Y2Co12P7 (P-6): calculated and measured properties

Lattice constant a
- calculated, r²SCAN: 8.903 Å
- experiment: 9.055 Å (powder X-ray diffraction)

Net moment
- calculated, r²SCAN: 0.435 μB/atom
- experiment: 0.1762 μB (saturation moment per atom, powder, 1.4 K, pulsed-field magnetisation up to 56 T)

Lattice constant c
- calculated, r²SCAN: 3.633 Å
- experiment: 3.609 Å (powder X-ray diffraction)